At the r2SCAN linear response level, Fe(OH)2F (C2) (transition: Néel) shows a θ_CW (linear response) of -673 K, an energy width of the spin-wave dispersion from a linear-response (LR) calculation of 82 meV and a magnon velocity v_m calculated by the linear-response method of 27.4 km/s. According to r2SCAN linear response, YMn3CoB (P6/mmm) (transition: Curie) has a θ_CW (linear response) of 861 K, an energy width of the spin-wave dispersion from a linear-response (LR) calculation of 661 meV and a linear-response spin-wave stiffness constant of 342 meV Å². At the r2SCAN linear response level, LiMn3Fe2S6 (C2) (transition: Curie) shows a θ_CW (linear response) of -1109 K, an energy width of the spin-wave dispersion from a linear-response (LR) calculation of 145 meV and a linear-response spin-wave stiffness constant of 430 meV Å². According to PBE+U linear response, Fe2O3 (R-3) (transition: Curie) has a θ_CW (linear response) of -848 K. Experiment gives Fe2O3 (hematite, R-3c) a Curie-Weiss temperature of -2940 K. According to r2SCAN linear response, Tl2CuNiCl6 (Cmmm) has a θ_CW (linear response) of -403 K. According to r2SCAN linear response, RbCoO2 (I-42d) (transition: Néel) has a θ_CW (linear response) of -1110 K, an energy width of the spin-wave dispersion from a linear-response (LR) calculation of 185 meV and a magnon velocity v_m calculated by the linear-response method of 59.6 km/s. At the r2SCAN linear response level, LaMnSbO (P4/nmm) shows a θ_CW (linear response) of -2065 K. At the r2SCAN linear response level, Ba2CrRuO6 (P63mc) (transition: Curie) shows a θ_CW (linear response) of -959 K and an energy width of the spin-wave dispersion from a linear-response (LR) calculation of 204 meV. At the r2SCAN linear response level, Ba2CuPdO4 (Pmmm) shows a θ_CW (linear response) of -197 K. According to r2SCAN linear response, AgTi(PO4)2 (C2/m) has a θ_CW (linear response) of -34 K. According to PBE linear response, NaMnAs (P4/nmm) (transition: Néel) has a θ_CW (linear response) of -2981 K, an energy width of the spin-wave dispersion from a linear-response (LR) calculation of 165 meV and a magnon velocity v_m calculated by the linear-response method of 44.9 km/s. At the PBE linear response level, CrSbS3 (Pnma) (transition: Curie) shows a θ_CW (linear response) of 172 K, an energy width of the spin-wave dispersion from a linear-response (LR) calculation of 52 meV and a linear-response spin-wave stiffness constant of 35 meV Å². According to r2SCAN linear response, CrO (P42/mmc) (transition: Néel) has a θ_CW (linear response) of -581 K, an energy width of the spin-wave dispersion from a linear-response (LR) calculation of 127 meV and a magnon velocity v_m calculated by the linear-response method of 41.2 km/s. According to r2SCAN linear response, KVF3 (P63/mmc) (transition: Néel) has a θ_CW (linear response) of -540 K, an energy width of the spin-wave dispersion from a linear-response (LR) calculation of 79 meV and a magnon velocity v_m calculated by the linear-response method of 29.6 km/s. Experiment gives KVF3 (cubic perovskite, Pm-3m) a Curie-Weiss temperature of -220 K (magnetic susceptibility). According to PBE+U linear response, yavapaiite-type BaMo(PO4)2 (transition: Néel) has a θ_CW (linear response) of -20 K. Experimentally, it has a Curie-Weiss temperature of -111 K (give or take 11, from the magnetic susceptibility, on a polycrystal). At the r2SCAN linear response level, FeOCl (Pmmn) shows a θ_CW (linear response) of -686 K. At the PBE linear response level, CoSeS (P213) (transition: Curie) shows a θ_CW (linear response) of 413 K and an energy width of the spin-wave dispersion from a linear-response (LR) calculation of 294 meV. According to r2SCAN linear response, CaFe2S4 (C2/c) (transition: Néel) has a θ_CW (linear response) of -1832 K, an energy width of the spin-wave dispersion from a linear-response (LR) calculation of 209 meV and a magnon velocity v_m calculated by the linear-response method of 87.3 km/s. According to PBE linear response, CsMn2N2 (I4/mmm) (transition: Néel) has a θ_CW (linear response) of -3608 K.